hexagonal Al5W [P6322], (10-11) surface plane, outer planes as cut: Al/Al/W/Al at depths of 0.0/0.3/0.6/1.0 Å
functional: rev-vdW-DF2
remark: not checked against measurements
work function φ: 4.30 eV

tetragonal tantalum trialuminide [I4/mmm], (1 0 2) surface plane, axes: 3.8 × 3.8 × 8.6 Å
functional: rev-vdW-DF2
remark: not checked against measurements
work function φ: 4.36 eV
observed: Al3Ta (phase not stated): work function = 3 eV (1500 K, approximate)

orthorhombic iridium monosilicide [Pnma], (0 0 1) surface plane, outer planes as cut: Ir/Si/Si/Ir at depths of 0.0/0.9/1.7/2.6 Å, axes: 5.6 × 3.3 × 6.3 Å
functional: rev-vdW-DF2
remark: not checked against measurements
work function φ: 5.12 eV
observed: IrSi (Pnma): work function = 5.08 eV (photoemission in UHV)

Ir(111) surface alloy with 25 at.% Mg in the outermost layer
functional: RPBE
remark: the added element's arrangement is assumed
work function φ: 4.66 eV

Cu(111) surface alloy with 25 at.% Ir in the outermost layer
functional: r2SCAN+rVV10
remark: the added element's arrangement is assumed
work function φ: 5.21 eV

hexagonal niobium disilicide [P6422], (10-11) surface plane, outer planes as cut: Si/Si/Si/Si at depths of 0.0/0.6/0.7/1.3 Å
functional: rev-vdW-DF2
remark: not checked against measurements
work function φ: 5.12 eV
observed: NbSi2 (P6222): work function = 4.19 eV (298 K)

W(110) surface alloy with 25 at.% Mo in the outermost layer
functional: RPBE
remark: the added element's arrangement is assumed
work function φ: 4.59 eV

tetragonal vanadium trialuminide [I4/mmm], (1 0 0) surface plane, axes: 3.8 × 3.8 × 8.3 Å
functional: rev-vdW-DF2
remark: not checked against measurements
work function φ: 4.60 eV

Rh2Si [Pnma], (101) surface, outer planes as cut: Rh/Rh/Si/Rh at depths of 0.0/0.8/1.2/1.4 Å, axes: 5.5 × 3.9 × 7.4 Å
functional: rev-vdW-DF2
remark: not checked against measurements
work function φ: 4.82 eV

Ni2Si [Pnma], (001) surface, outer planes as cut: Ni/Si/Ni/Ni at depths of 0.0/0.4/1.0/1.7 Å, axes: 5.0 × 3.7 × 7.0 Å
functional: rev-vdW-DF2
remark: not checked against measurements
work function φ: 4.72 eV
observed: Ni2Si (Pnma): work function = 4.94 eV

NiSi2, (132) surface, fluorite structure, unreconstructed, terrace ending in a whole Si-Ni-Si layer, vicinal to (111), second lowest-energy edge termination in PBEsol at midway chemical potentials, whose least coordinated atom is Si with 5 neighbours, with 1 more Si atom per period than the crystal and its terraces would have
functional: LDA on rescaled PBEsol geometries
remark: not checked against measurements
work function φ: 4.90 eV

VSi2 [P6222], (10-12) surface, outer planes as cut: V/VSi/Si/Si2 at depths of 0.0/0.4/0.8/1.2 Å
functional: optB88-vdW//rev-vdW-DF2
remark: not checked against measurements
work function φ: 4.31 eV
observed: VSi2 (P6222): work function = 3.2 eV (298 K)

cubic ruthenium monosilicide [Pm-3m], (1 0 0) surface plane, outer planes as cut: Si/Ru/Si/Ru at depths of 0.0/1.5/2.9/4.4 Å
functional: RPBE//rev-vdW-DF2
remark: not checked against measurements
work function φ: 5.23 eV

ZrB2 [P6/mmm], (0001) surface, AlB2-type structure, 17.8 Å slab, relaxed in the 1×1 cell, cut between atomic planes 1.78 Å apart, with Zr outermost on one side and B on the other
functional: r2SCAN
remark: r2SCAN probably overstates the clean faces' magnetism
work function φ (on the side cut with Zr outermost): 3.57 eV
work function φ (on the side cut with B outermost): 5.93 eV

ScSi [Cmcm], (100) surface, axes: 4.0 × 9.9 × 3.7 Å
functional: RPBE//rev-vdW-DF2
remark: not checked against measurements
work function φ: 3.83 eV

CuAl2 [I4/mcm], (001) surface, outer planes as cut: Al4/Cu2/Al4/Cu2 at depths of 0.0/1.2/2.4/3.7 Å, axes: 6.0 × 6.0 × 4.9 Å
functional: optB88-vdW//rev-vdW-DF2
remark: not checked against measurements
work function φ: 4.06 eV

Ru(0001) covered with two pseudomorphic monolayers of Pd
functional: RPBE
remark: the added element's arrangement is assumed
work function φ: 5.09 eV

cubic ruthenium aluminide [Pm-3m], (1 1 1) surface plane, outer planes as cut: Al/Ru/Al/Ru at depths of 0.0/0.9/1.7/2.6 Å
functional: optB88-vdW//rev-vdW-DF2
remark: not checked against measurements
work function φ: 4.68 eV

two layers of pseudomorphic Ir on Rh(111)
functional: PBEsol
remark: the added element's arrangement is assumed
work function φ: 5.63 eV

orthorhombic hafnium monosilicide [Pnma], (1 1 0) surface plane, outer planes as cut: Hf/Hf/Si/Si at depths of 0.0/0.5/0.9/1.2 Å, axes: 6.9 × 3.8 × 5.2 Å
functional: optB88-vdW//rev-vdW-DF2
remark: not checked against measurements
work function φ: 3.54 eV

tetragonal niobium trialuminide [I4/mmm], (1 1 2) surface plane, axes: 3.8 × 3.8 × 8.6 Å
functional: r2SCAN+rVV10//rev-vdW-DF2
remark: not checked against measurements
work function φ: 4.37 eV

orthorhombic platinum silicide [Pnma], (1 0 2) surface plane, outer planes as cut: Si/Pt/Si2/Pt at depths of 0.0/0.1/0.4/0.7 Å, axes: 5.7 × 3.6 × 6.0 Å
functional: r2SCAN+rVV10//rev-vdW-DF2
remark: not checked against measurements
work function φ: 4.91 eV
observed: PtSi (Pnma): work function = 5.4 eV (300 K)

cubic trimolybdenum silicide [Pm-3n], (1 1 0) surface plane, outer planes as cut: Mo2/Si2/Mo2/Mo2 at depths of 0.0/0.9/1.7/2.6 Å
functional: r2SCAN+rVV10//rev-vdW-DF2
remark: not checked against measurements
work function φ: 3.96 eV

hexagonal pentatitanium trisilicide [P63/mcm], (10-10) surface plane, outer planes as cut: Si2/Si2/Ti2/Ti2 at depths of 0.0/1.4/1.8/2.3 Å
functional: optB88-vdW//rev-vdW-DF2
remark: not checked against measurements
work function φ: 5.22 eV
observed: Ti5Si3 (P63/mcm): work function = 3.71 eV